| Formula | Symmetry | Case | experiment | Functional | Remark | Atomic volume [Å^3/atom] |
|---|---|---|---|---|---|---|
| rocksalt terbium monoarsenide | - | +1% uniaxial strain along [110] | unstrained TbAs (Fm-3m): volume = 24.73 Å³/atom (diffraction) | DFT-PBEsol | - | 24 |
| Nb2TaTiN4 | P2/m | at 2.5 GPa | - | DFT-PBE | - | 10 |
| PtNiSi2 | Pmc21 | -1% biaxial strain in the (010) plane | - | DFT (LDA) | - | 13 |
| FeRu | Cmmm | at 4 GPa | - | DFT-PBE | - | 13 |
| L12 GaNi3 | - | - | - | DFT-r2SCAN | - | 11 |
| Y3In4AlN8 | C222 | +4.5% uniaxial strain along [100] | - | DFT-PBEsol | - | 13 |
| GaIn2ScO6 | R3 | - | - | revTPSS | - | 12 |
| Cs2HF | R-3m | +1.2% uniaxial strain along [0001] | - | DFT-PBE | - | 31 |
| V3YSrO7 | Cmm2 | - | - | PBE+U | - | 15 |
| Mg7SeTe6 | R-3m | +2.4% biaxial strain in the (0001) plane | - | PET-OMat-S+D3(BJ) (machine-learned potential) | - | 25 |
| AlB2-type ZrB2 | P6/mmm | -1.2% biaxial strain in the (0001) plane | unstrained ZrB2 (P6/mmm): volume = 10.18 Å³/atom (diffraction) | AM05 | - | 10 |
| AgKO | R3m | - | AgKO (I-4m2): volume = 22.34 Å³/atom (diffraction) | DFT-r2SCAN | - | 19 |
| HgZn2Se3 | Immm | - | - | DFT-PBEsol | - | 20 |
| wurtzite cadmium monoxide | - | - | CdO (Fm-3m): volume = 12.94 Å³/atom (diffraction) | revPBE+D3(BJ) | - | 17 |
| Hg2O (dimercury oxide) | Pn-3m | - | - | DFT-PBEsol | - | 23 |
| TiSnPb2O6 | R3m | -1.6% uniaxial strain along [0001] | - | PET-OMat-S (machine-learned potential) | - | 13 |
| rocksalt stannous sulfide | Fm-3m | - | volume = 24.39 Å³/atom (diffraction) | DFT-PBE | - | 25 |
| CuBiTe2 | R3m | - | - | PET-OMat-S (machine-learned potential) | - | 33 |
| HfZrO4 | I41/a | - | - | PET-OMat-S (machine-learned potential) | - | 11 |
| Ta2O5 (ditantalum pentoxide) | Cmmm | -2% uniaxial strain along [010] | unstrained Ta2O5 (Pmmm): volume = 12.73 Å³/atom (diffraction) | DFT-PBE | - | 14 |
| CrFeCN | P3m1 | -1.6% biaxial strain in the (0001) plane | - | DFT-PBE | - | 10 |
| NiFe2 | I4/mmm | at 1.5 GPa | - | DFT-PBE | - | 11 |
| HfCo3Cs2F12 | R-3m | - | - | PBE+U | - | 18 |
| Ca2HfSnO6 | I4/m | - | - | DFT-PBE | - | 13 |
| HfTi2SrO6 | R32 | at 1.5 GPa | - | DFT-PBE | - | 12 |
| WNbO5 | I4mm | - | - | PET-OMat-S (machine-learned potential) | - | 19 |
| Ga7AuFe2Mg2 | C2/c | - | - | DFT-PBE | - | 18 |
| Co2V2LuB | Cmm2 | - | - | DFT-PBE | - | 13 |
| GeSb2S4 | R-3m | - | - | SevenNet-l3i5 (machine-learned potential) | - | 24 |
| TlAuBi2 | P4/mmm | - | - | SevenNet-0 (machine-learned potential) | doubtful: it relaxed to a cell whose proportions differ from the given one's by over 8% | 29 |
| NiPtCo2Fe2 | Amm2 | +2% biaxial strain in the (001) plane | - | DFT-PBE | - | 12 |
| TaNb2P3 | Cm | - | - | DFT-PBE | - | 16 |